Calculations on Sr4Mg5La (P4/mmm) with DFT-PBEsol yield a single-crystal elastic constant C33 of 32.67 GPa, a single-crystal elastic constant C44 of 23.66 GPa, a Hill-averaged Poisson ratio of 0.239, a longitudinal sound speed in the polycrystalline material of 3.812 km/s, an aggregate shear-wave velocity V_S of 2.233 km/s and an elastic Debye temperature θ_D of 227.7 K.
With SevenNet-l3i5+D3(BJ) (machine-learned potential), we obtain for C7H9NO6S (P-1) a mean atomic volume of 9.1 A^3/atom. Experiment gives it a volume of 9.66 Å³/atom (293 K, diffraction).
With DFT-PBEsol, we obtain for TaCu5 (No. 189) (remark: doubtful: two programs disagree under PBEsol) a refractive index at 193 nm of 1.149.
Calculations on WRuCu (I4mm) with DFT-PBEsol yield a mean atomic volume of 13.6 A^3/atom.